DFT results

Task: estimate the PET-OMat-S (machine-learned potential) result for Ag3AuPt2 (space group No. 164).
Answer: volume 16.8 Å³ per atom

Q: What does r²SCAN give for Cu2Co5V (space group No. 139) (remark: doubtful)?
A: The volume is 11.3 Å³ per atom.

Task: estimate the HSE06+D3(BJ) result for ZrCl2Br2 (space group No. 13).
Answer: volume 29.3 Å³ per atom

Task: estimate the r2SCAN+D3(BJ)-ATM result for Ba4Pd4Li3AgZn4 (space group R3m).
Answer: volume 24.1 Å³ per atom

Task: estimate the PET-MAD-S 1.6 (machine-learned potential) result for AuAgMg4Ba2Si2 (space group No. 38).
Answer: volume 24.8 Å³ per atom

Task: estimate the r²SCAN result for rock-salt HgTe (space group No. 225).
Answer: volume 28.2 Å³ per atom
In the lab, HgTe (F-43m) shows a volume of 33.50 Å³/atom (diffraction).

Q: What does PBEsol give for ordered Ba3Al1.5In0.5O6 (space group No. 38)?
A: The volume is 15.1 Å³ per atom.

Q: What does PBEsol give for YLuBi2O8 (space group C2)?
A: The volume is 12.8 Å³ per atom.